Simulation summary

CoV2S2Se2 (Cm), -0.5% biaxial strain in the (001) plane / DFT-LDA / atomic volume 14.4 Å^3/atom
AlSc4N5 (I4/m) / GGA-PBEsol / bulk modulus K 218 GPa
AgBiO2 (P4mm) / r²SCAN / formation energy from the elements -0.65 eV per atom
hexagonal WN (P63mc, No. 186) / PET-MAD-S 1.6 (machine-learned potential) / atomic volume 10.1 Å^3/atom [experiment: WN (P-6m2): volume = 10.23 Å³/atom (diffraction)]
tetragonal CaHfCd6 (P4/mmm, No. 123), uniaxial strain ∥ [100]: -1.6% / GGA-PBEsol / unit-cell edge length c 4.542 Å / volumetric mass density 8.613 g/cm^3 / nearest-neighbor distance averaged over all atoms 2.996 Å / minimum distance from Ca to its nearest neighbors 3.051 Å / longest Ca bond length in the first coordination shell 3.207 Å / average Poisson strain 0.389 %
rhombohedral LaBiFe2O6 (R3, No. 146) / CHGNet 0.3.0 (machine-learned potential) / lowest zone-centre optic mode frequency (negative when imaginary) 73.86 1/cm
trigonal HfSeS (P-3m1, No. 164), -4.5% (0001) biaxial strain / PBE+D3(BJ) (remark: doubtful) / total energy per atom referenced to zero strain 44.86 meV/atom
rhombohedral LiErSe2 (R-3m, No. 166) / GGA-PBE / average band velocity magnitude at EF 0.901 10⁵ m/s / maximum local spin moment 2.716 Bohr magnetons
orthorhombic Al4P2BiSb (Pmm2, No. 25) / DFT-LDA / computed E_gap 0.19 eV
tetragonal Zn2HgSeTe2 (I-4m2, No. 119) / Stillinger-Weber (force field) / Voigt–Reuss–Hill shear modulus 20.65 GPa / polycrystalline Young's modulus (Hill) 55.18 GPa / elastic stiffness constant C11 76.31 GPa / elastic stiffness constant C12 39.38 GPa / elastic stiffness constant C13 48.34 GPa / elastic stiffness constant C33 82.56 GPa
monoclinic ordered In0.25Ga0.5Al0.25Sb (Cm, No. 8), under 4.5 GPa / PET-OMat-S (machine-learned potential) / atomic volume 29.0 Å^3/atom
rhombohedral LiSbTi2S6 (R3, No. 146), uniaxial strain ∥ [0001]: -0.75% / GGA-PBE / total energy per atom referenced to zero strain 0.221 meV/atom / uniaxial stress (tension positive) -0.431 GPa
monoclinic ordered Sn1.5Ge0.5SiN4 (C2, No. 5), ε = +1.6% along [010], all other strain components zero / WC / electron effective mass 0.18 m_0
trigonal PbSiP2 (P3m1, No. 156) / GGA-PBEsol / atomic volume 26.1 Å^3/atom
trigonal ordered Zr0.5Ti0.5N (P3m1, No. 156), +1% (0001) biaxial strain / DFT-LDA / density of electronic states g(E) within roughly 0.4 eV on either side of the Fermi level 0.367 states/eV per atom / total energy per atom referenced to zero strain 3.005 meV/atom / direction-averaged in-plane stress σip (positive for tension) 4.539 GPa
CdI2-type NiO2, +1.5% biaxial strain parallel to (0001), zero out-of-plane strain / PBE+D3(BJ) / total energy per atom referenced to zero strain 5.063 meV/atom / direction-averaged in-plane stress σip (positive for tension) 5.692 GPa